Computed values

We ran MS2 on H2PdRb2 (space group I4/mmm) and found that its calculated direct band gap is 1.320 eV.
When zincblende BN is calculated with B3LYP, the atomic volume is 6 Å3/atom. In experiments on it, the volume is 5.91 Å³/atom (diffraction).
We ran r2SCAN+rVV10 on S6SnZr2 (space group C2/m) and found that its atomic volume is 23 Å3/atom.
We ran SevenNet-l3i5 (machine-learned potential) on BiLu2O8Sb (space group C2) and found that its atomic volume is 13 Å3/atom.
We ran mBJ on BFS (space group Amm2) and found that its calculated direct band gap is 4.817 eV.
When B4MoNbTi2 (space group Amm2) is calculated with r2SCAN+D3(BJ), the formation energy from the elements is -0.9 eV/atom.
We ran r2SCAN on ordered BaSn0.5Ge0.5 (space group Amm2) (biaxially strained by +2.25% in the (001) plane) and found that its a is 4.616 Å, its cell length b is 5.372 Å, its c lattice constant is 12.16 Å, its calculated density is 5.132 g cm⁻³, its average distance from each atom to its closest neighbor is 3.221 Å and its shortest Ge–neighbor distance in the first coordination shell is 2.857 Å.
We ran HSE06 on thortveitite-type Ge2O7Sc2 (biaxially strained by -3% in the (100) plane) and found that its calculated direct band gap is 6.277 eV.